Computed values

Q: What does PET-OMAD-S (machine-learned potential) give for CsBiO2 (space group C2/c, #15)?
A: The lowest ω_opt(Γ) (< 0 if imaginary) is 45.99 1/cm.

Q: What does rev-vdW-DF2 give for Zr2CO (space group R-3m, #166) (at 7.5 GPa)?
A: The average DOS within approximately ±0.2 eV of the Fermi level is 0.288 states/eV per atom and the average vF is 7.124 10⁵ m/s.

Task: estimate the PET-OMAD-S (machine-learned potential) result for rutile iridium oxide (-1% uniaxial strain along [001]).
Answer: mean atomic volume 10.5 Å³ per atom
In experiments on unstrained IrO2 (P42/mnm), the volume is 10.68 Å³/atom (diffraction).

Q: What does CHGNet 0.3.0 (machine-learned potential) give for strontium magnesium fluoride (space group Cmc21, #36) (+2% biaxial strain in the (001) plane)?
A: The mean atomic volume is 14.2 Å³ per atom.
Experiment gives unstrained SrMgF4 (P21) a volume of 13.31 Å³/atom (298 K, diffraction).

Task: estimate the PET-OMAD-S+D3(BJ) (machine-learned potential) result for CuAu-type InGaAs2.
Answer: bulk modulus B 63 GPa

Task: estimate the DFT-PBEsol result for Hf3ZrO8 (space group P-4m2, #115) (at 12 GPa).
Answer: theoretical band gap 4.23 eV

Task: estimate the MACE-MPA-0 (machine-learned potential) result for PtNiGeSi (space group Pm, #6) (remark: without LO-TO splitting).
Answer: highest optical phonon frequency at Γ 361 1/cm

Q: What does DFT-PBE give for GaAl4PAs4 (space group R3m, #160) (+1% biaxial strain in the (0001) plane)?
A: The theoretical band gap is 1.16 eV.

Task: estimate the DFT-PBE result for thallium arsenic selenide (space group R3m, #160) (-2% biaxial strain in the (10-10) plane).
Answer: lowest ω_opt(Γ) (< 0 if imaginary) 21.37 1/cm

Q: What does DFT-PBEsol give for SnGe (space group P63/mmc, #194) (remark: doubtful)?
A: The average vF is 10.52 10⁵ m/s.

Task: estimate the SevenNet-0 (machine-learned potential) result for Sr3PbF8 (space group Pm-3m).
Answer: mean atomic volume 17.0 Å³ per atom

Q: What does RPBE give for Li7SbO6 (space group R3, #146) (remark: doubtful: it includes the strain energy of another functional's geometry)?
A: The enthalpy of formation is -1.68 eV/atom.